According to PBE+D3, Ta4AlC3 (space group P63/mmc) has a K0 of 250 GPa. Measurements on it find a bulk modulus of 261 GPa (high-pressure X-ray diffraction). According to HSEsol, V2GeC (space group P63/mmc) has a ΔEf of -0.6 eV/atom. According to r²SCAN+rVV10, orthorhombic heptachromium tricarbide has a theoretical band-gap energy of 0.0 eV. Experimentally, Cr7C3 (phase not stated) has a band gap of 0 eV (metallic, no gap). At the r²SCANh level, potassium enneahydridorhenate (space group P-62m) shows a cell length a of 9.504 Å and a length of lattice vector c of 5.516 Å. Experiment gives it a = 9.607, c = 5.508 Å (hexagonal). At the HSE06+D3 level, Mn3B4 (space group Immm) shows a Mn spin moment of 2.92 μ_B. In experiments on Mn3B4 (Immm), the ordered moment is 2.92 μB (for Mn, the larger of two Mn sites' saturated moments, by neutron diffraction). According to rev-vdW-DF2, Al1 Ni1 Y1 (space group P-62m) has a volume per atom of 18 A^3/atom. At the PBEsol with ACBN0's U's level, Na2Te (space group Fm-3m) (on the r2SCAN+rVV10 structure) shows a theoretical band-gap energy of 3.9 eV. According to rev-vdW-DF2, hcp Ho (space group P63/mmc) has a cell length a of 3.548 Å and a length of lattice vector c of 5.520 Å. Measurements on Ho (P63/mmc) find a = 3.577, c = 5.616 Å.